DFT results

With r²SCAN, we obtain for CdCuZn2Se4 (I-42m) (on the lattice of MgCuZn2Se4) an avg. NN distance r_NN of 2.420 Å and a mean distance between the cadmium site and the 4 closest atoms of 2.617 Å.
With GGA-PBEsol, we obtain for vanadium tin oxide (VSn2O6) (P42/mnm, No. 136) (remark: not the ground state) a largest on-site spin moment of 0.952 μ_B and a median photon energy hν for optical transitions of 4.657 eV.
Calculations on SrTa2O6 (C2/m) (+1% biaxial strain in the (100) plane) with BEEF-vdW (remark: doubtful) yield a m_h* (harmonic average over directions) of 1.448 m_e.
With PET-OMAD-S+D3(BJ) (machine-learned potential), we obtain for Ga7AlAs2Sb6 (Pm, No. 6) an isotropic shear modulus μ (Hill approximation) of 28.85 GPa, an aggregate Young's modulus Y (VRH) of 73.98 GPa, a ν (Hill average) of 0.282, an empirical-model Hv of 4.357 GPa, a longitudinal wave velocity of the polycrystalline aggregate of 4.141 km/s and a v_t (polycrystal) of 2.282 km/s.
With GGA-PBEsol, we obtain for AgIrRh4Ni2Al8 (Imm2, No. 44) a formation energy of -0.78 eV atom⁻¹.
With GGA-PBEsol, we obtain for Fe3Pd3Pt2Ni2 intermetallic (Pm, No. 6) (under +1.8% shear between [100] and [010]) an avg. NN distance r_NN of 2.505 Å, a minimum first-shell distance around Fe of 2.412 Å and a longest Fe bond length in the first coordination shell of 2.953 Å.
With r²SCAN+D3(BJ), we obtain for cesium lead bromide (CsPbBr3) (P4/mbm, No. 127) (ε_[001] = -1%, uniaxial) a m_h* (harmonic average over directions) of 0.230 m_e. Measurements on unstrained CsPbBr3 (Pnma) find a hole mass of 0.24 m_e (single crystal, angle-resolved photoelectron spectroscopy).
With r²SCAN, we obtain for CrSn2TaO8 (Immm) a formation energy of -2.31 eV atom⁻¹.
With revTPSS, we obtain for SiP2O7 (P63/m, No. 176) ((0001) plane strained biaxially by -2%) a m_h* (harmonic average over directions) of 1.890 m_e, an E_strain of 5.288 meV per atom and an average in-plane normal stress (+ tensile, − compressive) of -3.074 GPa.
Calculations on HgMg3S3Te (R3m, No. 160) (in the unit cell of HgCd3S3Te) with r²SCAN yield an isotropic shear modulus μ (Hill approximation) of 18.66 GPa, an aggregate Young's modulus Y (VRH) of 47.88 GPa, a C11 of 66.92 GPa, a C12 of 23.63 GPa and a C13 of 19.49 GPa.
With HSE, we obtain for MgSn2Br6 (C2/m) (remark: doubtful: it includes the strain energy of another functional's geometry) a formation energy of -1.12 eV atom⁻¹.
Calculations on palladium ruthenium silicide (PdRuSi2) (P4mm, No. 99) with GGA-PBEsol (remark: without LO-TO splitting) yield a top zone-centre optical mode of 376 cm-1.